Calculated properties

r2SCAN+D3(BJ) run on Sn₅S₄Se₆ (space group P3m1) finished: lattice constant a = 3.759 angstrom, c-axis lattice parameter = 30.55 angstrom, ρ_calc = 5.310 g/cc, mean nearest-neighbour distance = 2.644 angstrom
DD-RSH-CAM run on C₂₈H₃₀O₂S₂ (space group P1̄), under 2 GPa finished: calculated band gap = 2.21 eV
PET-OMat-S (machine-learned potential) run on Fe₆IrSi (space group R3̄m) finished: minimum optical phonon frequency ω_min at the Γ point (imaginary modes negative) = 125.1 1/cm
DD-RSH-CAM run on C₁₄H₄Br₁₀ (space group P1̄), under 2 GPa finished: calculated direct band gap = 4.708 eV
r2SCAN+rVV10 run on TiS (space group P6̄m2), +2.4% biaxial strain in (112̄0), no Poisson relaxation finished: calculated band gap = 0.00 eV
PET-OMat-S (machine-learned potential) run on TaCo3B2 (space group P6/mmm) finished: V/N = 9.9 Å³ per atom
DFT-LDA run on W₃MoMn₈ (space group P3m1) finished: calculated band gap = 0.00 eV
DFT-LDA run on C₃H₁₂GaN (space group R3m), under 8 GPa (remark: doubtful) finished: reciprocal of the direction-averaged inverse hole effective mass = 0.844 mₑ
r2SCAN+rVV10 run on C₁₂H₂₀CoN₂O₁₂ (space group C2/m), under 1 GPa finished: magnetic moment per atom = 0.06 μB/atom
SOGGA11 run on Cs₂UI₆ (space group P3̄m1) finished: magnetic moment per atom = 0.22 μB/atom
GGA-PBEsol run on ReFe (space group Pmma) finished: D(E) averaged from about 0.2 eV below to about 0.2 eV above EF = 0.988 states/eV per atom, avg. Fermi velocity vF = 3.776 10⁵ m/s, polycrystalline shear modulus in the Voigt-Reuss-Hill approximation = 187.1 GPa, polycrystalline Young's modulus (Hill) = 478.1 GPa, Poisson's ratio (Hill) = 0.278, longitudinal wave speed cL in a polycrystal = 6.072 km s⁻¹
r2SCAN meta-GGA run on TaNiGa (space group F4̄3m) finished: electron band mass = 0.36 mₑ
MS0 run on Bi2O2Se (space group I4/mmm) finished: calculated direct band gap = 1.635 eV
r2SCAN meta-GGA run on CdCr₂VO₆ (space group R3), R3 ordered phase, 12% dissimilar pairs finished: V/N = 10.4 Å³ per atom
HSEsol run on Ti4NiAg (space group P4/mmm), +1% biaxial strain in the (110) plane finished: calculated band gap = 0.00 eV
r2SCAN meta-GGA run on AgLuS₂ (space group R3̄m) (remark: doubtful) finished: reciprocal of the direction-averaged inverse hole effective mass = 0.371 mₑ
mBJ run on Sn₂BiNbO₆ (space group R3) finished: reciprocal of the direction-averaged inverse hole effective mass = 0.672 mₑ
r2SCAN meta-GGA run on HfTaW2C4 (space group C2/m), +1.6% biaxial strain in the (001) plane finished: maximum first-shell bond length around tungsten = 2.340 angstrom, lattice strain Δd/d0 of the (001) planes = -0.894 %
r2SCAN+D3(BJ) run on C₁₄H₁₂N₂O₄ (space group P1̄) (remark: doubtful) finished: electron band mass = 3.04 mₑ
r2SCAN meta-GGA run on Ti₃Ni₄Ge₂Si₂ (space group Immm), (001) plane strained biaxially by -1% finished: D(E) averaged from about 0.4 eV below to about 0.4 eV above EF = 0.512 states/eV per atom, total energy per atom referenced to zero strain = 3.289 meV per atom, average in-plane stress (tensile positive) = -3.830 GPa
MACE-MPA-0 (machine-learned potential) run on In4GeO3 (space group I4/mmm) (remark: without LO-TO splitting) finished: highest-frequency Γ mode without LO–TO splitting = 296 1/cm
r2SCAN meta-GGA run on ZnGeO₃ (space group R32) finished: bulk modulus B0 = 211 GPa
MACE-MPA-0 (machine-learned potential) run on Mn₂HfMoO₈ (space group Cmmm) finished: bulk modulus B0 = 147 GPa
DFT-LDA run on BaPtCdGa₂ (space group I4̄m2), -0.75% uniaxial deformation along [110] finished: D(E) averaged from about 0.2 eV below to about 0.2 eV above EF = 0.642 states/eV per atom
GGA-PBEsol run on Ta4Ni (space group I4/m), on the lattice of Ta4Rh finished: D(E) averaged from about 0.2 eV below to about 0.2 eV above EF = 1.080 states/eV per atom
r2SCANh run on FrCrS₂ (space group R3̄m), two-up, two-down spin sequence finished: largest local spin magnetic moment μ_spin = 2.806 Bohr magnetons, E − E(FM start) = 63.56 meV per Cr atom
HSE06 hybrid DFT run on HfTiGe (space group P4/nmm) finished: calculated band gap = 0.00 eV
GGA-PBEsol run on W2IrPtNi2 (space group P4mm) finished: formation energy from the elements = -0.05 eV atom⁻¹
SCAN+rVV10 run on SiC (space group P4̄m2) finished: V/N = 10.5 Å³ per atom; vs measured: SiC (R3m): volume = 10.35 Å³/atom (diffraction)
GGA-PBEsol run on Mn₂CuIn₃ (space group P4/mmm) finished: V/N = 16.5 Å³ per atom
HSE03 run on NaOH (space group R3m) finished: calculated direct band gap = 5.023 eV
HSE06+BSE run on Pb₂Ta₂O₇ (space group C2/m) finished: BSE refractive index at 589 nm = 2.355